L12 FePd3, +2.4% (110) biaxial strain, out-of-plane dimension fixed; PBE; density of states within about 0.2 eV of the Fermi level 0.851 states/eV per atom; mean Fermi velocity 3.041 10⁵ m/s; spin polarisation near the Fermi level -47.26 %; largest spin moment on one atom 3.347 μB; energy relative to the unstrained cell 19.56 meV/atom; mean in-plane stress, positive in tension 8.212 GPa; vs experimental value: unstrained FePd3 (Pm-3m): ordered moment = 3 μB (for Fe, neutron diffraction)
TaNb4N5 (Cm), -3% [001] uniaxial strain; r2SCAN; density of states within about 0.2 eV of the Fermi level 0.080 states/eV per atom; energy relative to the unstrained cell 20.76 meV/atom; uniaxial stress, positive in tension -20.43 GPa
NiTaSe2Te2 (P-6m2); LDA; density of states within about 0.2 eV of the Fermi level 0.607 states/eV per atom
W (Im-3m); AM05; density of states within about 0.2 eV of the Fermi level 0.439 states/eV per atom; mean Fermi velocity 8.285 10⁵ m/s; shear modulus (Hill average) 162.2 GPa; Young's modulus (Hill average) 419.4 GPa; elastic constant C11 561.7 GPa; elastic constant C12 224.3 GPa; vs experimental value: shear modulus = 160 GPa (isotropic-solid value), Young's modulus = 407 GPa (bcc, 293 K), C11 = 502 GPa (single crystal, 298 K), C12 = 198 GPa (cubic, single crystal, 293 K)
Sn2S2SeTe (P3m1), (0001) in-plane biaxial strain of -1%; PBE+D3(BJ); density of states within about 0.2 eV of the Fermi level 0.245 states/eV per atom; energy relative to the unstrained cell 1.798 meV/atom; mean in-plane stress, positive in tension -1.172 GPa
Zr2CN (R-3m); LAK; density of states within about 0.2 eV of the Fermi level 0.236 states/eV per atom; mean Fermi velocity 8.626 10⁵ m/s
PtGe2 (Pnnm); PBEsol; density of states within about 0.2 eV of the Fermi level 0.367 states/eV per atom
Mn3Co3Ga2 (R-3m), (0001) in-plane biaxial strain of +1.2%; PBE (remark: doubtful); density of states within about 0.2 eV of the Fermi level 0.646 states/eV per atom; spin polarisation near the Fermi level 8.75 %; largest spin moment on one atom 3.152 μB; energy relative to the unstrained cell 3.651 meV/atom; mean in-plane stress, positive in tension 3.971 GPa
HfTa3Si4 (Pmm2); LAK; density of states within about 0.2 eV of the Fermi level 0.351 states/eV per atom
rock-salt InAs (Fm-3m); PBEsol+SOC; density of states within about 0.2 eV of the Fermi level 0.570 states/eV per atom; mean Fermi velocity 8.169 10⁵ m/s
half-Heusler MgCuBi; PW91; density of states within about 0.2 eV of the Fermi level 0.186 states/eV per atom; mean Fermi velocity 8.039 10⁵ m/s
In2AsSb (P-4m2); PBEsol; density of states within about 0.2 eV of the Fermi level 0.407 states/eV per atom; mean Fermi velocity 9.610 10⁵ m/s
Mo3CrCN3 (Pm); SCAN; density of states within about 0.2 eV of the Fermi level 0.527 states/eV per atom
CdSnSSe (P4/mmm), external pressure of 3 GPa; LDA; density of states within about 0.2 eV of the Fermi level 0.178 states/eV per atom; mean Fermi velocity 7.828 10⁵ m/s
NbN (Fm-3m); PBE; density of states within about 0.2 eV of the Fermi level 0.460 states/eV per atom; mean Fermi velocity 8.423 10⁵ m/s; shear modulus (Hill average) 135.3 GPa; Young's modulus (Hill average) 354.7 GPa; elastic constant C11 678.7 GPa; elastic constant C12 130.0 GPa; vs experimental value: shear modulus = 165 GPa (Voigt average of elastic constants measured by neutron scattering), Young's modulus = 360 GPa (cubic, 298 K), C11 = 608 GPa (295 K, neutron scattering), C12 = 134 GPa (295 K, neutron scattering)
AlB2-type NbB2 (P6/mmm), -1% [0001] uniaxial strain; PBEsol; density of states within about 0.2 eV of the Fermi level 0.329 states/eV per atom; mean Fermi velocity 8.319 10⁵ m/s; energy relative to the unstrained cell 1.183 meV/atom; uniaxial stress, positive in tension -3.599 GPa
Ru3Co2NiCu2 (C222); SCAN; density of states within about 0.2 eV of the Fermi level 0.867 states/eV per atom; spin polarisation near the Fermi level -13.45 %; largest spin moment on one atom 1.851 μB
Mg2CrO4 (I4/mmm), at the lattice parameters of Cd2CrO4; revPBE+U; density of states within about 0.2 eV of the Fermi level 0.172 states/eV per atom; spin polarisation near the Fermi level 99.96 %; largest spin moment on one atom 2.110 μB
AgCu2Al2 (R3m); r2SCAN; density of states within about 0.2 eV of the Fermi level 0.272 states/eV per atom
orthorhombic NiGe, (010) in-plane biaxial strain of -3%; r2SCAN; density of states within about 0.2 eV of the Fermi level 0.277 states/eV per atom
Pt3Cu (Pmmm), +2.4% strain along the [001] axis, no transverse cell relaxation; PBE; density of states within about 0.2 eV of the Fermi level 1.450 states/eV per atom; mean Fermi velocity 2.601 10⁵ m/s; energy relative to the unstrained cell 6.864 meV/atom
AuBiH4 (Cmmm), external pressure of 1 GPa; rev-vdW-DF2; density of states within about 0.2 eV of the Fermi level 0.238 states/eV per atom
B27 TiSi, +1% [010] uniaxial strain; PBEsol; density of states within about 0.2 eV of the Fermi level 0.290 states/eV per atom; energy relative to the unstrained cell 0.944 meV/atom; uniaxial stress, positive in tension 2.197 GPa
MoSiC2 (R3m), +2.4% (10-10) biaxial strain, out-of-plane dimension fixed; PBE; density of states within about 0.2 eV of the Fermi level 0.409 states/eV per atom; mean Fermi velocity 2.907 10⁵ m/s; energy relative to the unstrained cell 19.98 meV/atom; mean in-plane stress, positive in tension 10.87 GPa